Computed values

* tetragonal NaRuRhP2 (space group I-4m2, #119): r2SCAN+rVV10 net magnetization 0.00 μ_B/atom
* orthorhombic SrSi2O5 (space group Pmn2_1, #31): r2SCAN average volume per atom 13.9 Å3/atom
* tetragonal ThAuAs(111) slab (space group P4/nmm, #129): r2SCAN+rVV10 work function Φ 3.78 eV
* calcite-type AlBO3 (space group R-3c): DD-r2SCANH excess of the smallest direct bandgap over the fundamental bandgap at the DD-r2SCANH level 0.11 eV
* orthorhombic ScPS (space group Pnma, #62): HSE06 with spin-orbit coupling Eg(HSE06) − Eg(HSE06+SOC) 0.00 eV
* CsNbF6 (space group R-3): r2SCAN average volume per atom 18.1 Å3/atom; vs experiment: volume = 18.22 Å³/atom (diffraction)
* hexagonal ThSnCl6 (space group P-6, #174): HSE06 calculated band-gap energy 4.11 eV
* tetragonal NaTlF4 (space group P4/mmm, #123): r2SCAN ρ 6.52 g/cm³, signed distance to the hull of all other phases (positive above) -22 meV atom⁻¹, crystal binding energy relative to isolated atoms 3.47 eV per atom
* rhombohedral gallium monosulfide (space group R-3m, #166): HSE06+D3 average volume per atom 20.9 Å3/atom; vs experiment: GaS (P63/mmc): volume = 21.57 Å³/atom (diffraction)
* rhombohedral strontium monouranate (space group R-3m, #166): PBEsol formation energy from the elements -3.25 eV per atom; vs experiment: formation enthalpy = -1989.6 kJ/mol (α, 298.15 K, solution calorimetry)
* hexagonal KZnP(11-22) slab (space group P6_3/mmc, #194): r2SCAN+rVV10 surface energy per unit area 0.69 J/m^2
* AlOCl (space group Pmmn): optB86b-vdW calculated band-gap energy 5.72 eV
* F|Ge2|F at +1.6% strain with 5×10¹² electrons per cm²: r2SCAN Stark shift ΔEg -9 meV
* tetragonal BaAl2Ge2 (space group I4/mmm, #139): PBE average volume per atom 23.8 Å3/atom; vs experiment: volume = 23.56 Å³/atom (diffraction)
* trigonal Hg3UCl12 (space group P-31m, #162): HSE06+D3 average volume per atom 27.8 Å3/atom
* hexagonal LaZnGa (space group P6_3mc, #186): r2SCAN calculated band-gap energy 0.00 eV
* Si: silicon with 2 B added and 3 Si removed, structure 1c20d2: r2SCAN energy relative to the initial configuration -0.17 eV
* GaAs: GaAs with 1 Te added and 3 As removed, in charge state −1, structure 2cadcc: PBEsol energy relative to the initial configuration 0.06 eV
* RhSbF8 (space group P-1): r2SCAN+rVV10 ρ 4.63 g/cm³, crystal binding energy relative to isolated atoms 3.75 eV per atom
* hexagonal titanium diboride, H in an interstitial position: r2SCAN interstitial hydrogen binding energy -1.56 eV, relaxation volume of one H interstitial 1.9 Å³, H-induced change in net cell magnetic moment (one atom added) 0.00 Bohr magnetons
* tetragonal lanthanum oxide fluoride: DD-r2SCANH with spin-orbit coupling calculated band-gap energy 7.72 eV
* tetragonal KMgSb (space group P4/nmm, #129): r2SCAN+rVV10 ρ 3.27 g/cm³, signed distance to the hull of all other phases (positive above) -128 meV atom⁻¹, crystal binding energy relative to isolated atoms 2.59 eV per atom
* rhombohedral La2TeI2 (space group R-3m, #166): vdW-DF-cx formation energy from the elements -1.52 eV per atom
* tetragonal Y5Pd2Tl (space group P4/mmm, #123): r2SCAN (remark: the magnetic order is undecided) largest atomic magnetic moment 0.33 Bohr magnetons, saturation magnetic polarisation Js 0.00 T, magnitude of the spin polarization at the Fermi level 0.0 %, lowest energy among non-FM spin configurations, referenced to FM 0.0 meV per magnetic atom